With r²SCANh, we obtain for MgMoN<sub>2</sub> in P6<sub>3</sub>/mmc a cell volume per atom of 10 Å3/atom. Experiment gives it a volume of 9.68 Å³/atom (298 K, diffraction).
With r²SCAN+rVV10, we obtain for ScRhGe in P-62m a cell volume per atom of 16 Å3/atom.
Calculations on Cd<sub>2</sub>SSe<sub>2</sub>Zn in Cmc2<sub>1</sub> with r²SCAN+rVV10 yield a total magnetic moment per atom of 0.0 μB per atom.
Calculations on Sc3TiO6 in Ia-3 with r2SCAN (remark: the magnetic order is undecided) yield a maximum magnetic moment on an individual atom of 0.67 Bohr magnetons, a saturation magnetisation μ_0M_s of 0.10 T and an E(lowest non-FM order) − E(FM) of 1 meV per magnetic atom.
Calculations on Sr4OCl6 in P63mc with diffusion Monte Carlo on cohesion (with LDA's fixed nodes) yield a cohesive energy E<sub>coh</sub> from diffusion quantum Monte Carlo of 4.54 eV/atom.
With HSE06, we obtain for sphalerite TeZn a theoretical lowest direct bandgap of 2.32 eV. Measurements on it find a band gap of 2.25 eV (cubic, 300 K).
Calculations on I<sub>3</sub>RbSr in Cmcm with r²SCAN+rVV10 yield a total magnetic moment per atom of 0.0 μB per atom.
Calculations on ordered Hg<sub>0.5</sub>Cd<sub>0.5</sub>Se<sub>0.5</sub>S<sub>0.5</sub> in R3m with r²SCAN+rVV10 yield a crystallographic density D<sub>x</sub> of 6.53 g/cm3, an energy above the lowest-energy combination of other phases of 54 meV per atom and a cohesive energy (E<sub>coh</sub>) of 2.43 eV/atom.
Calculations on a (011)-oriented surface of cotunnite-type H<sub>2</sub>Sr with r²SCAN+rVV10 yield a surface formation energy of 0.7 J m⁻².
With HSE06, we obtain for orthorhombic ZnGeN2 in Pna21 a theoretical lowest direct bandgap of 3.25 eV. Experiment gives it a band gap of 3.2 eV.
Calculations on Al<sub>2</sub>Ga<sub>3</sub>La<sub>3</sub>O<sub>14</sub>Sn in P321 with r2SCAN yield a cell volume per atom of 13 Å3/atom.
Calculations on a (310)-oriented surface of ordered Hf<sub>0.8</sub>Ti<sub>0.2</sub>C in I4/m with r2SCAN yield an electron work function of 4.2 eV.